Computed values

compound & symmetry & functional & remark & result & experiment \\
\hline
rock-salt GeSe & Fm-3m & PW91 & - & theoretical bandgap energy 0.00 eV & GeSe (Pnma): band gap 1.0 eV (single crystal, optical absorption) \\
NaLiMn4S8 & F-43m, no. 216 & MACE-MPA-0 (machine-learned potential) & without LO-TO splitting & maximum zone-center phonon frequency (no LO-TO splitting) 380 cm-1 & - \\